Calculated properties

tetragonal Cs2ZrO2F2 [I4/mmm, tetragonal]; at 0 K, the Pockels tensor; largest clamped electro-optic coefficient 0.00 pm/V; n³r^S/ε in the optimum orientation (ε ∥ applied field) 0.00 pm/V; max. n³r^S 0.00 pm/V
rhombohedral CsVF6 [R-3, rhombohedral]; HSE06 hybrid DFT; theoretical E_gap 5.18 eV
PdSiSe [P213]; HSE06 hybrid DFT; theoretical E_g (direct) 1.11 eV
hexagonal NiHfS2 [P63mc, hexagonal], temperature: 600, doping: 21; r2SCAN meta-GGA; two-signed Seebeck coefficient at 600 K 0 μV K⁻¹
LaThSi2 [Cmcm]; DFT (PBEsol); resistivity of a square wire of width 8 nm at 300 K 51.2 uOhm cm
orthorhombic ZnGa3Sb3Te [Pmm2, orthorhombic]; r2SCAN meta-GGA; volume per atom 28.8 A^3/atom
orthorhombic Zn(SeCN)2 [P212121, orthorhombic]; a fit to the RPA's screening (on r2SCAN's bands); screening wave vector 1.15 Å⁻¹
Ba2LuSbO6 [Fm-3m]; DD-RSH-CAM with spin-orbit coupling; theoretical DD-RSH-CAM minimum direct gap minus fundamental gap 0.00 eV
orthorhombic Tl2IBr [Pmma, orthorhombic]; HSE06 hybrid DFT; theoretical E_gap 2.37 eV
NaMg3In2 [P4/mmm]; r2SCAN meta-GGA; e-ph-limited resistivity at 300 K, minimised over current direction 7.91 uOhm cm; ratio of the largest to the smallest principal resistivity 2.68; ρ_ph(77 K) from Ziman's formula with r2SCAN 1.94 uOhm cm; r2SCAN phonon-limited TCR at 300 K 0.35 % per K; Drude relaxation time at 300 K (r2SCAN) 10.0 fs; plasma energy ħω_p (r2SCAN) 7.01 eV
tetragonal BaNi2S2 [I4/mmm, tetragonal]; r2SCAN meta-GGA; theoretical E_gap 0.00 eV
tetragonal YInAl2 [P4/mmm, tetragonal]; DFT (PBE); net spin moment 0.00 μB per atom
cubic LiScIrSn [F-43m, cubic]; isotropic Eliashberg theory in PBEsol; T_c (isotropic Migdal–Eliashberg) 0.2 K
CsRbI2 [R-3m], temperature: 300; self-consistent phonons (a learned potential corrected by r2SCAN+rVV10, on DFT's structure as the potential relaxed it when warm); minimum T with no imaginary phonon modes (SCPH + r²SCAN-corrected MLIP) 0.0 K
trigonal SmBiO2S [P3m1, trigonal], temperature: 300, carriers: holes, doping: 19; phonons at Γ and the response to a field (PBEsol); low-frequency dielectric constant used as input to AMSET 28.2; effective phonon energy for polar optical scattering 45 meV
tetragonal CsBiTi2O6 [P4/mmm, tetragonal]; DFT (PBE); net spin moment 0.00 μB per atom
orthorhombic KNaS [Pnma, orthorhombic]; r2SCAN meta-GGA; volume per atom 24.9 A^3/atom
tetragonal LiClO2 [P42/ncm, tetragonal]; r2SCAN+rVV10; ρ 2.26 g/cm³; energy relative to the most stable decomposition products 251 meV atom⁻¹; cohesive energy E_c 3.00 eV per atom
Rb6Ca5In4Cl20 [P1]; r2SCAN+rVV10; net spin moment 0.00 μB per atom
tetragonal Li3AsSe4 [I-42m, tetragonal]; r2SCAN, of the electrons alone, at long wavelengths; RI 2.267; Δn 0.138
Ag2BiInTe4 [I-42m]; r2SCAN+rVV10; theoretical E_gap 0.65 eV
Na4MoRh6Sb6 [Im-3m]; a learned potential, Reuss's bound at 300 K, on a structure that the potential relaxed and DFT didn't; Reuss-averaged bulk modulus B_R at 300 K (ML potential) 104 GPa
ZrZn [Pm-3m]; DFT (PBEsol); logarithmic average phonon frequency ω_log 11.9 meV; λ⟨ω²⟩ 24 meV²
zinc-blende NaCl; r2SCAN+rVV10; volume per atom 28.9 A^3/atom; vs lab value: NaCl (Fm-3m): volume = 22.19 Å³/atom (diffraction)